{"compound": "Al6PAs4Sb", "space_group": "P3m1", "method": "HISS", "computed bandgap [eV]": 1.46}
{"compound": "half-Heusler RuNbSb", "space_group": "F-43m", "system": "(001) in-plane biaxial strain of -3.6%, no out-of-plane cell relaxation", "method": "HSEsol", "computed bandgap [eV]": 0.83}
{"compound": "HgBe4S5", "space_group": "I-4m2", "system": "-2% uniaxial strain along [110]", "method": "DFT-r2SCAN", "computed bandgap [eV]": 2.39}
{"compound": "GeZr2TiO8", "space_group": "Cmm2", "system": "at the lattice parameters of HfZr2TiO8", "method": "DFT-PBEsol", "computed bandgap [eV]": 1.98}
{"compound": "Pt2TiSe5Te", "space_group": "Cm", "system": "at 6 gigapascals", "method": "DFT (LDA)", "computed bandgap [eV]": 0.00}
{"compound": "NbAl2LiO6", "space_group": "R3", "method": "DFT-HSE06", "computed bandgap [eV]": 5.18}
{"compound": "SnPt2Y2", "space_group": "Immm", "method": "AM05", "computed bandgap [eV]": 0.00}
{"compound": "rock-salt InAs", "space_group": "Fm-3m", "system": "on the lattice of InP", "method": "DFT-HSE06", "computed bandgap [eV]": 0.00, "experimental value": "InAs (F-43m): band gap = 0.42 eV (at 2 K, by photoluminescence, on a single crystal)"}
{"compound": "NiSrSi", "space_group": "P4/nmm", "system": "(001) in-plane biaxial strain of +1%, no out-of-plane cell relaxation", "method": "DFT-HSE06", "computed bandgap [eV]": 0.00}
{"compound": "RuCa4", "space_group": "Pm-3m", "method": "DFT-PBEsol", "computed bandgap [eV]": 0.00}
{"compound": "chalcopyrite MgSiP2", "space_group": "I-42d", "method": "DD-r2SCANH", "computed bandgap [eV]": 2.15, "experimental value": "band gap = 2.34 eV (chalcopyrite, UV-vis-NIR transmittance)"}
{"compound": "MgAg2In", "space_group": "Fm-3m", "method": "HISS", "computed bandgap [eV]": 0.00}